crystal; symmetry; measured; method; remark; volume [Å^3/atom]
monoclinic Pb3Se4; C2/m; -; rVV10; -; 31.2
tetragonal UNiSb2; P4/nmm; -; MACE-MPA-0 (machine-learned potential); -; 21.6
LuSF; R-3m; volume 18.72 Å³/atom (diffraction); DFT (r2SCAN); -; 18.3
TiCo2Ga3; Cmcm; -; hybrid DFT (HSE06); -; 13.8
tetragonal RuPdGa2; P4/mmm; -; DFT (r2SCAN); -; 13.9
Pd2Cu2InSn; I4mm; -; DFT (r2SCAN); -; 16.7
hexagonal Sc2NS; P63/mmc; -; DFT (PBEsol); -; 13.9
orthorhombic In4Nb2VPO16; Imm2; -; PET-MAD-S 1.6+D3(BJ) (machine-learned potential); -; 13.6
tetragonal Hf2CoCu; P4/mmm; -; DFT (r2SCAN); -; 16.2
monoclinic FeCo6Ni2; C2/m; -; DFT (PBEsol); -; 10.5
monoclinic BaCa3Sn2Sb4; C2; -; DFT (PBEsol); -; 30.1
Hf2PtNiSi2; R3m; -; PET-OMat-S+D3(BJ) (machine-learned potential); -; 17.0
rhombohedral Rb2Au6SnSi; R3m; -; SevenNet-0 (machine-learned potential); -; 26.6
monoclinic In3Al2PSb4; Cm; -; DFT (r2SCAN); -; 30.5
tetragonal cobalt digermanide; I4/mcm; -; DFT (r2SCAN); -; 13.7
orthorhombic BaTeI; Immm; -; DFT (PBEsol); -; 41.8
monoclinic AgSi2P3; Cm; -; SOGGA; -; 18.9
cubic Ca3Cu4Ga4; I-43m; -; r2SCAN+D4; -; 18.7
cubic Rb2ZrBr6; Fm-3m; -; hybrid DFT (HSE06); -; 36.1
tetragonal CrPd4; I4/m; -; mBEEF; not the ground state; 14.6
chalcopyrite zinc germanium diarsenide; I-42d; volume 22.40 Å³/atom (diffraction); r2SCANh; -; 22.4
Ta4WC5; C2/m; -; MACE-MPA-0 (machine-learned potential); -; 11.1
La5Ag4Al; P4/mmm; -; DFT (PBEsol); -; 26.4
monoclinic Hf2TiWNi2Si6; Cm; -; DFT (r2SCAN); -; 14.8
Y3Cu4SiGe3; Imm2; -; DFT (r2SCAN); -; 17.3
L12-ordered Fe3Pd; -; volume 13.91 Å³/atom (diffraction); EAM (force field); -; 12.7
tetragonal BaMgCu; P4/nmm; -; DFT (r2SCAN); -; 30.4
monoclinic FePd3Cu; C2/m; -; PET-OMat-S (machine-learned potential); -; 13.6
tetragonal CsKV2N4; I-4m2; -; DFT (r2SCAN); -; 17.7
rhombohedral Ca3Ni7Ge2; R-3m; -; DFT (r2SCAN); -; 15.0
orthorhombic SrZnIn3; Fmm2; -; r2SCAN+SOC; -; 25.9
orthorhombic La3Bi2Te; Immm; -; DFT (PBEsol); -; 34.4